DFT results

compound  symmetry  functional  mean atomic volume [Å^3/atom]  measured
InZrSe2  P-3m1, trigonal  r2SCAN+rVV10  25  -
CuSb3(PO4)6  R3  r2SCAN  13  -
Tl2AuSn3S8  R3m, rhombohedral  r2SCAN+rVV10  28  -
Sr3Al2SnGe  Imm2, orthorhombic  r2SCAN  30  -
ScCrMn  Amm2  r2SCAN  18  -
SmCo2Ge2  I4/mmm  r2SCAN  16  -
Ti2Pd9Te  P4/mmm, tetragonal  r2SCAN  16  -
Ca2CoZrO6  P21/c, monoclinic  r2SCAN+U  11  -
Ca2(PO4)Br  Pbcm, orthorhombic  r2SCAN  15  -
V4MoCr5  P4/mmm, tetragonal  r2SCAN  13  -
HfTi4Bi  C2/m, monoclinic  r2SCAN  19  -
PtAgZn4  C2/m, monoclinic  r2SCAN  15  -
OsBr6Cl  C2/c, monoclinic  r2SCAN+rVV10  30  -
ZrPt9Al2  P4/mmm, tetragonal  r2SCAN  15  -
Cu3(SeO3)2Cl2  C2/m, monoclinic  r2SCAN+U+rVV10  15  volume 15.19 Å³/atom (292 K, diffraction)
LiNdOSe  P4/nmm, tetragonal  r2SCAN  18  -